Simulation summary

Compound  Symmetry  Case  measured  Functional  Volume [Å³ per atom]
Ca₂Au₃Sb (calcium gold antimonide)  Pmm2  -  -  DFT-r2SCAN  23.3
Nb9Rh26Pd9  Cm  -  -  DFT-r2SCAN  14.6
trinickel tetrasulfide  Fd-3m  -  volume 15.10 Å³/atom (diffraction)  DFT-r2SCAN  14.9
Na₂Ba₂O₃ (sodium barium oxide)  R-3m  -  -  r²SCAN+rVV10  17.4
FHO₉Zn₉  Cm  -  -  HSE06+D3  11.5
FeO₆Sb₂Y  P-31c  -  -  r²SCAN+U  17.3
CaCd₃InLiO₆  C2  -  -  DFT-r2SCAN  12.5
Ti₃Ni₄Si₄ (titanium nickel silicide)  Immm  -  -  DFT-r2SCAN  12.8
Mo-Ru-Zn compound Mo₂Ru₅Zn₃  Cmcm  -  -  DFT-r2SCAN  14.0
Ba₄CaFe₆LaO₁₆  P4/mmm  -  -  r²SCAN+U  13.1
Ti-Al compound Ti₇Al₁₃  P4/mmm  -  -  DFT-r2SCAN  15.8
Li₃La₃Sb₄ (lithium lanthanum antimonide)  I-43d  -  -  r²SCAN+rVV10  25.2
LiV₇O₁₆ (lithium vanadium oxide)  Pm  -  -  r²SCAN+U  11.4
Cu₈GdLiMg₂Se₁₂Si₄Te₄  Pm  -  -  HSEsol  22.7
VW₄Ge (vanadium tungsten germanide)  I4/mmm  -  -  DFT-r2SCAN  15.9
Sr₃Nb₂O₇ (strontium niobium oxide)  I4/mmm  -  -  DFT-r2SCAN  14.0
Co₆Fe₆Si₅Te₃  P-6  -  -  DFT-r2SCAN  14.6
Fe-Pt compound Fe₂₆Pt₃  R-3m  -  -  DFT-r2SCAN  12.2
RuIr2  P-3m1  -  -  DFT-r2SCAN  14.0
Cu₃Ga₄Ge₂Ni₈Sn₂  P1  -  -  DFT-r2SCAN  13.8
CoNb₄S₉ (cobalt niobium sulfide)  Cm  spin-restricted  -  r²SCAN+rVV10  22.3
pyrochlore yttrium digermanate  Fd-3m  -  Y2Ge2O7 (P41212): volume 13.02 Å³/atom (diffraction)  DFT-HSE06  11.0
AcTaO₄ (actinium tantalum oxide)  Cmc2₁  -  -  DFT-PBEsol  14.0
Sc₂ZrTe₄ (scandium zirconium telluride)  Cmmm  -  -  r²SCAN+rVV10  27.7
Ra₄In₇AlTe₁₆ (radium indium aluminum telluride)  Pm  -  -  r²SCAN+rVV10  39.3
Nb₅Ge₄ (niobium germanide)  P6₃/mcm  -  -  DFT-r2SCAN  16.5
Ag₂CdO₄Si  Pmn2₁  -  -  r²SCAN+rVV10  13.8
MnSiTe3  Cc  -  -  DFT-r2SCAN  31.2
SrIr₃Te₆ (strontium iridium telluride)  P-31m  -  -  DFT-r2SCAN  30.4
Ni₃Pt₇B (nickel platinum boride)  Cmcm  -  -  DFT-r2SCAN  13.6
Be3GePN5  C2  -  -  DFT-r2SCAN  8.3
Co-Ni-Be-Al compound CoNiBeAl  F-43m  -  -  DFT-r2SCAN  10.3